Calculated properties

Y2Mo4O15 (P21/c) / G0W0 with spin-orbit coupling / calculated band gap: 5.8 eV; vs measured: band gap 3.5 eV (monoclinic, powder, UV-vis diffuse reflectance)
Be4B6O12S (I-43m), temperature: 300 / Boltzmann equation in r2SCAN / average phonon broadening relative to mode frequency at 300 K from the BTE with the r2SCAN functional: 0.25 %
Li3CdGeP3 (Cc) / TASK / calculated difference between the minimum direct gap and the fundamental gap with the TASK functional: 0.24 eV
VOF (I4/m), temperature: 300 / Boltzmann equation in the hybrid HSE06 / mode-averaged phonon linewidth normalized by frequency at 300 K with the HSE06 hybrid functional: 1.2 % / κC/(κP + κC) at 300 K (phonon BTE, HSE06): 2.12 %